{"compound": "Ni4SiGe3", "space_group": "Cm", "method": "r²SCAN", "theoretical band gap [eV]": 0.00}
{"compound": "hexagonal dicobalt germanide", "space_group": "P6₃/mmc", "system": "under 5 GPa pressure", "method": "SCAN", "theoretical band gap [eV]": 0.00, "experiment": "Co2Ge (hexagonal, P63/mmc) at ambient pressure: band gap = 0 eV (metallic, no gap)"}
{"compound": "tetragonal ScTiN₂", "space_group": "P4/mmm", "method": "r²SCAN", "lowest optical phonon at the zone centre (negative if imaginary) [cm⁻¹]": 278.9}
{"compound": "wurtzite cadmium telluride", "space_group": "P6₃mc", "system": "biaxial ε_∥ = -0.8%, (0001) plane", "method": "Stillinger-Weber (force field)", "energy relative to the unstrained cell [meV/atom]": 0.763, "mean in-plane stress, positive in tension [GPa]": -0.459}
{"compound": "tetragonal BST50", "space_group": "I4mm", "system": "+4.5% [001]/[100] shear strain", "method": "mBJ", "theoretical band gap [eV]": 3.08, "experiment": "Ba0.5Sr0.5TiO3 (alloy, Pm-3m): optical gap = 3.2 eV (film, spin-coated at 8000 rpm on Si, annealed at 850 C, Tauc plot from reflectance)"}
{"compound": "α-quartz GeO2", "space_group": "P3221", "method": "rigid-ion Morse (force field)", "remark": "without LO-TO splitting", "top optical phonon [cm-1]": 1041, "experiment": "highest zone-centre phonon = 960 cm⁻¹ (Raman)"}
{"compound": "Janus SnSSe", "space_group": "P3m1", "method": "LDA", "elastic constant C33 [GPa]": 38.23, "elastic constant C44 [GPa]": 13.49}
{"compound": "orthorhombic Sr₂Y₂Ni₄O₁₁", "space_group": "Cmmm", "method": "r²SCAN", "largest spin moment on one atom [μB]": 1.020}
{"compound": "stishovite (silica)", "space_group": "P4₂/mnm", "system": "+2.4% [100]/[001] shear strain", "method": "LDA", "mean distance to the nearest neighbour [Å]": 1.749, "shortest distance from O to its first shell of neighbours [Å]": 1.749, "longest distance from O to its first shell of neighbours [Å]": 1.798}
{"compound": "trigonal Zr₃S₅Se", "space_group": "P3m1", "method": "PBE+D3(BJ)", "theoretical band gap [eV]": 0.35}
{"compound": "trigonal Co₃Ni₄Sn₄", "space_group": "P3m1", "method": "PBEsol", "volume [Å³/atom]": 14.1}
{"compound": "GeSb₂STe₃", "system": "two-dimensional (2D) nanosheet, uniaxial strain of -1.6% parallel to the shortest primitive vector", "method": "r²SCAN", "remark": "doubtful", "electron affinity [eV]": 4.00}